Calculated properties

lithium bismuth selenide LiBiSe₂ (R3̄m, #166), (101̄4) slab
functional: r2SCAN+rVV10
surface energy: 0.40 J m-2

Cu2ZnGeTe4 (Pc), temperature: 300
functional: Boltzmann equation in r2SCAN+rVV10
Tr(κ_L)/3 at 300 K from DFT (r2SCAN) and the Boltzmann transport equation: 8.12 W/m·K
lattice thermal conductivity along the least conductive direction at 300 K (BTE, r2SCAN): 7.72 W/m·K
ratio of κ_L in the most conductive direction to that in the least conductive at 300 K (Boltzmann transport, r²SCAN): 1.10
average relative linewidth ⟨Γ/ω⟩ at 300 K from the r2SCAN phonon Boltzmann equation: 1.16 %
relative coherence contribution to the lattice thermal conductivity at 300 K (BTE, r2SCAN): 1.47 %
lab value: Cu2ZnGeTe4 (I-4): thermal conductivity 3.8 W/(m K) (295 K, less the electrons' part, lattice part)

vanadium molybdenum oxide VMoO₅ (P4/nmm, #129)
functional: HSE
volume: 14.7 A^3/atom
lab value: VMoO5 (P4/n): volume 13.30 Å³/atom (diffraction)

GaAl(H₂S)BrCl₅·H₂O (P1̄, #2)
functional: r2SCAN+rVV10
K_0: 10 GPa